| Formula | Space group | System | Theory | Remark | Result | measured |
|---|---|---|---|---|---|---|
| Pb2SnTiO6 | Pmm2 | - | LAK | doubtful: it includes the strain energy of another functional's geometry | ΔE_f -2.20 eV per atom | - |
| HfSSe | C2/m | - | PBE+D3(BJ) | - | cell volume per atom 23.0 A^3/atom | - |
| hexagonal IrCu | P6̄m2 | -1.5% [11̄00] uniaxial strain | PET-MAD-S 1.6 (machine-learned potential) | - | strain energy per atom 3.094 meV/atom; tension-positive uniaxial stress -5.109 GPa | - |
| HfZr2TiO8 | Cm | -2.4% uniaxial strain along [100] | DFT (PBEsol) | - | strain energy per atom 2.543 meV/atom; tension-positive uniaxial stress -2.432 GPa | - |
| monoclinic Ge₅Si₆C₅ | Cm | - | DFT (PBE) | doubtful: it includes the strain energy of another functional's geometry | ΔE_f 0.50 eV per atom | - |
| cubic perovskite strontium tin oxide | - | +1% [001] uniaxial strain | DFT (PBE) | - | mass density 6.040 g/cc; avg. NN distance r_NN 2.227 Å; minimum first-shell coordination distance d_min of Sn 2.052 Å; longest Sn–X distance (X = first-shell neighbor) 2.076 Å; average transverse strain -0.210 % | unstrained SrSnO3 (orthorhombic, Pnma): density 6.56 g/cm³ (powder, X-ray density) |
| spinel Y2CdS4 | Fd-3m | at 1.5 GPa | PBE0@PBE | - | calculated band gap E_g 2.82 eV | - |
| tetragonal ThGeSe | I4/mmm | - | DFT (PBEsol) | - | cell volume per atom 23.3 A^3/atom | - |
| tetragonal ordered Ge₀.₂₅Si₀.₇₅O₂ | P4̄ | biaxially strained by +0.5% in the (001) plane | DFT (PBEsol) | - | strain energy per atom 0.097 meV/atom; mean in-plane stress (negative in compression) 0.205 GPa | - |
| rhombohedral CdPbSSe | R3m | +1.5% biaxial strain parallel to (112̄0), zero out-of-plane strain | DFT (PBEsol) | - | hole conductivity effective mass (directional harmonic mean) 0.428 m_e; strain energy per atom 4.332 meV/atom; mean in-plane stress (negative in compression) 2.049 GPa | - |
| W2PtNi | C2/m | - | DFT (PBE) | - | ΔE_f 0.06 eV per atom | - |
| MgSiN2 | P3m1 | - | GW (G0W0 from PBE) | - | calculated direct band gap 3.030 eV | MgSiN2 (Pna21): smallest direct gap 6.35 eV (film, optical transmittance) |
| Zr5Sn3Se | P63/mcm | -0.8% biaxial strain in the (0001) plane | DFT (PBEsol) | - | cell volume per atom 20.8 A^3/atom | - |
| rhombohedral SrSc₂SnO₆ | R32 | - | DFT (PBEsol) | - | softest optical mode frequency at q = 0 (negative if unstable) -184.4 cm-1 | - |
| monoclinic ordered InGa₀.₅Al₀.₅O₃ | Cm | biaxially strained by -3% in the (001) plane | HSE06@PBE | - | calculated direct band gap 3.530 eV | - |
| orthorhombic In₂GaP₃ | Imm2 | - | PET-MAD-S 1.6 (machine-learned potential) | - | isotropic shear modulus μ (Hill approximation) 36.62 GPa; aggregate Young's modulus Y (VRH) 93.27 GPa; Poisson's ratio ν_H in the Hill approximation 0.273; Vickers hardness H_V from an empirical formula 5.530 GPa; longitudinal acoustic velocity (polycrystalline average) 5.071 km s⁻¹; v_t (polycrystal) 2.832 km s⁻¹ | - |
| orthorhombic ordered Zr₀.₅Ti₀.₅O₂ | Cmmm | under uniaxial strain of +1.5% in the [001] direction, other dimensions fixed | DFT-LDA | - | strain energy per atom 3.756 meV/atom; tension-positive uniaxial stress 7.015 GPa | - |
| tausonite (strontium titanium trioxide) | - | - | DFT (PBEsol) | - | calculated direct band gap 2.196 eV | smallest direct gap 3.75 eV (cubic perovskite) |
| Zr4SSe7 | - | sheet | r2SCAN meta-GGA | - | CBM depth below vacuum 5.14 eV | - |
| rhombohedral scandium orthoaluminate | R32 | - | DFT-LDA | - | softest optical mode frequency at q = 0 (negative if unstable) 214.4 cm-1; mean electronic dielectric constant ε_∞ 4.133; long-wavelength index of refraction (isotropic average) 2.033; double refraction (n_e − n_o) -0.067 | - |
| NbMo₂ReS₈ | - | 2D sheet, +3% in-plane biaxial strain | DFT (PBEsol) | - | avg. NN distance r_NN 2.409 Å; thickness t measured between outermost atomic centres 3.125 Å; minimum first-shell coordination distance d_min of Mo 2.405 Å; longest Mo–X distance (X = first-shell neighbor) 2.425 Å | - |
| hexagonal ordered W₀.₅Mo₀.₅N | P6₃/mmc | - | PET-MAD-S 1.6 (machine-learned potential) | - | ΔE_f -0.36 eV per atom | - |
| orthorhombic Fe₂PtNi | Pmmm | +1.6% biaxial strain parallel to (010), zero out-of-plane strain | EAM (force field) | - | strain energy per atom 6.222 meV/atom; mean in-plane stress (negative in compression) 5.090 GPa | - |
| hexagonal VMnFe₄ | P6̄m2 | biaxially strained by +3% in the (0001) plane | WC | doubtful | total magnetic moment per atom 1.31 Bohr magnetons per atom | - |
| RbCl | Pm-3m | - | GW (G0W0 from PBEsol) | - | calculated direct band gap 7.762 eV | RbCl (NaCl structure, Fm-3m): band gap 8.35 eV |
| PbFCl | F-43m | - | r2SCAN meta-GGA | - | calculated direct band gap 4.633 eV | PbFCl (P4/nmm): band gap 5.2 eV (single crystal, reflection spectroscopy) |
| BaPbTi2O6 | Pmm2 | +1.5% biaxial strain in the (001) plane | DFT (PBE) | doubtful | CBM effective mass 0.70 m_e | - |
| CoAgCu4 | Cm | - | DFT-LDA | - | total magnetic moment per atom 0.23 Bohr magnetons per atom | - |
| beta-Ag2Te | P21/c | +0.8% biaxial strain in the (010) plane | r2SCAN meta-GGA | - | longest Te–X distance (X = first-shell neighbor) 3.180 Å; out-of-plane strain normal to (010) -0.888 % | - |
| monoclinic SbBN₂ | C2/m | - | LAK | - | DOS within ~0.2 eV of E_F 0.082 states/eV per atom | - |
| GaIn2 | P-3m1 | - | DFT (PBEsol) | without LO-TO splitting | highest optical phonon frequency at Γ 118 cm-1 | - |
| orthorhombic Cu₃AsSe₂S₂ | Cmm2 | - | DFT (PBE) | - | softest optical mode frequency at q = 0 (negative if unstable) -50.22 cm-1 | - |